{"compound": "w-BN", "space_group": "P63mc", "system": "-1.5% biaxial strain in the (0001) plane", "method": "GW (G0W0 from PBEsol)", "calculated minimum direct band gap [eV]": 10.25, "experiment": "BN (hexagonal (h-BN), P63/mmc): smallest direct gap 6.4 eV (film, 300 K, photocurrent spectroscopy)"}
{"compound": "YSc₂InN₄", "space_group": "I4̄m2", "system": "(001) in-plane biaxial strain of +1%", "method": "MACE-MPA-0+D3(BJ) (machine-learned potential)", "V/N [Å3/atom]": 12.6}
{"compound": "Ga₃AlN₄", "space_group": "P3m1", "system": "(0001) in-plane biaxial strain of +1%, no out-of-plane cell relaxation", "method": "DFT-PBEsol", "CBM effective mass [m0]": 0.21}
{"compound": "Mg₄Se₃Te", "space_group": "Cm", "system": "(001) in-plane biaxial strain of -1.5%", "method": "PET-MAD-S 1.6 (machine-learned potential)", "strain energy Es [meV/atom]": 2.468, "avg. in-plane stress (+ = tension) [GPa]": -0.956}
{"compound": "hafnium carbide", "space_group": "P6₃mc", "method": "DFT-r2SCAN", "remark": "doubtful", "average high-frequency dielectric constant": 12.15}
{"compound": "thortveitite-type indium disilicate", "system": "pressure: 3 GPa", "method": "DFT-PBEsol", "frequency of the lowest Γ-point optical mode (negative values denote imaginary frequencies) [cm^-1]": 108.3, "average high-frequency dielectric constant": 3.447}
{"compound": "Co3GeSnS2", "space_group": "R-3m", "method": "PET-OMat-S (machine-learned potential)", "V/N [Å3/atom]": 14.8}
{"compound": "rocksalt yttrium monoselenide", "method": "DFT (LDA)", "E_form [eV/atom]": -1.94}
{"compound": "InSbSeTe₂", "system": "2D form", "method": "DFT-PBE", "remark": "doubtful", "CBM effective mass [m0]": 0.26}
{"compound": "Na₂CoSnO₄", "space_group": "C2/m", "system": "(001) in-plane biaxial strain of -2%", "method": "DFT-PBE", "remark": "doubtful", "CBM effective mass [m0]": 2.19}
{"compound": "rocksalt rubidium bromide", "system": "(110) in-plane biaxial strain of +3%", "method": "DFT-r2SCAN", "CBM effective mass [m0]": 0.39}
{"compound": "nickel chromate", "space_group": "Cmcm", "system": "uniaxially strained by -1% along [100]", "method": "DFT-PBE", "net magnetic moment μ [μB per atom]": 0.33}
{"compound": "AlIn₅N₆", "space_group": "P31m", "method": "PET-OMat-S+D3(BJ) (machine-learned potential)", "V/N [Å3/atom]": 14.7}
{"compound": "SnTiN2", "space_group": "Ima2", "method": "DFT-PBEsol", "V/N [Å3/atom]": 14.8}
{"compound": "TaW3Si8", "space_group": "Cmmm", "method": "DFT-PBEsol", "remark": "doubtful: the k-mesh, or the interpolation on it, may be too coarse", "DOS within ~0.4 eV of EF [states/eV per atom]": 0.233}
{"compound": "W₂MoO₉", "space_group": "Cmmm", "system": "(001) in-plane biaxial strain of +3%", "method": "DFT-PBEsol", "remark": "doubtful: the gap is so narrow that the bands may be inverted", "CBM effective mass [m0]": 0.23}
{"compound": "lead metastannate", "space_group": "Pm3̄m", "system": "pressure: 5 GPa", "method": "rev-vdW-DF2", "V/N [Å3/atom]": 13.3, "experiment": "PbSnO3 (Fd-3m) at ambient pressure: volume 15.39 Å³/atom (diffraction)"}
{"compound": "Ru₅Rh", "space_group": "Pmm2", "system": "(001) in-plane biaxial strain of +2%", "method": "r2SCAN+SOC", "calculated band gap [eV]": 0.00}
{"compound": "GeBiGaSe₄", "space_group": "I4̄m2", "method": "DFT-PBE", "total DOS at the Fermi energy [states/eV per atom]": 0.281}
{"compound": "TiWC", "space_group": "P3m1", "system": "pressure: 10 GPa", "method": "RPBE", "remark": "without LO-TO splitting", "maximum zone-center phonon frequency (no LO-TO splitting) [cm^-1]": 693}
{"compound": "PtNi3Si4", "space_group": "Pm", "system": "+3% uniaxial strain along [010]", "method": "DFT-PBEsol", "DOS within ~0.2 eV of EF [states/eV per atom]": 0.284}
{"compound": "Li₃AuB₄C₄", "space_group": "P2/m", "method": "PET-MAD-S 1.6 (machine-learned potential)", "E_form [eV/atom]": -0.22}
{"compound": "CoNi₃Si₂", "space_group": "P2₁/m", "system": "(001) in-plane biaxial strain of +2.4%", "method": "DFT (LDA)", "V/N [Å3/atom]": 10.6}
{"compound": "CdZnSe2", "space_group": "R3m", "method": "DFT-PBEsol", "a-axis lattice constant [Å]": 4.127, "unit cell dimension c [Å]": 20.41, "ρ_calc [g/cc]": 5.555, "average nearest-neighbor distance ⟨dNN⟩ [Å]": 2.488}
{"compound": "ScNbFe₄", "space_group": "F4̄3m", "method": "DFT-PBE", "net magnetic moment μ [μB per atom]": 0.96, "experiment": "Sc0.5Nb0.5Fe2 (alloy, P63/mmc): saturation moment per atom 0.1433 μB (4 K, magnetometry)"}
{"compound": "Al₆PAs₂Sb₃", "space_group": "P3m1", "system": "(0001) in-plane biaxial strain of +2.25%, no out-of-plane cell relaxation", "method": "PET-OMat-S (machine-learned potential)", "frequency of the lowest Γ-point optical mode (negative values denote imaginary frequencies) [cm^-1]": 37.44}
{"compound": "K2ZnO2", "space_group": "Immm", "method": "DFT-PBE", "frequency of the lowest Γ-point optical mode (negative values denote imaginary frequencies) [cm^-1]": -137.4}
{"compound": "PtCoSi", "space_group": "P6₃/mmc", "method": "DFT-PBEsol", "V/N [Å3/atom]": 12.3}
{"compound": "InGaN₂", "space_group": "P6₃mc", "system": "pressure: 6 GPa", "method": "DFT-PBE", "remark": "doubtful: the gap is so narrow that the bands may be inverted", "CBM effective mass [m0]": 0.07}
{"compound": "Ba₂TiRuO₆", "space_group": "P4/mmm", "system": "pressure: 6 GPa", "method": "DFT-PBE", "DOS within ~0.2 eV of EF [states/eV per atom]": 0.368, "spin polarisation of the electronic states near the Fermi level [%]": 17.24}
{"compound": "Zn₅Se₂Te₃", "space_group": "I4̄m2", "method": "DFT-PBEsol", "CBM effective mass [m0]": 0.08}
{"compound": "ZB gallium arsenide", "system": "sheared by +1.5% between the [110] and [001] axes", "method": "DFT-PBEsol", "CBM effective mass [m0]": 0.03, "experiment": "unstrained GaAs (F-43m): electron mass 0.068 m_e (Γ valley)"}